1. ordered Mg$_{0.6}$Zn$_{0.4}$O (R$\bar{3}$m), Bi$_\text{Zn}$ defect, 1/14 substitution: vdW-DF (remark: doubtful: it includes the strain energy of another functional's geometry) substitution energy E$_{sub}$ 4.53 eV
2. O$_{16}$Pb$_{3}$Sn$_{9}$ (C222): DFT (PBEsol) (remark: doubtful: the gap is so narrow that the bands may be inverted) effective mass of electrons 0.25 mₑ
3. zinc-blende InP (F-43m), (110) surface, 10.5 Å film: DFT (PBEsol) ionization potential (IP) 5.20 eV; vs lab value: ionisation energy 5.69 eV ((110) face, photoelectric threshold)
4. Sn3N4 (P31c), neutral N vacancy (site 2 of 4), 28-atom cell: DFT (PBEsol) average displacement of first-nearest-neighbor atoms away from the defect site -0.108 angstrom, maximum host-atom displacement Δr$_{max}$ 0.114 angstrom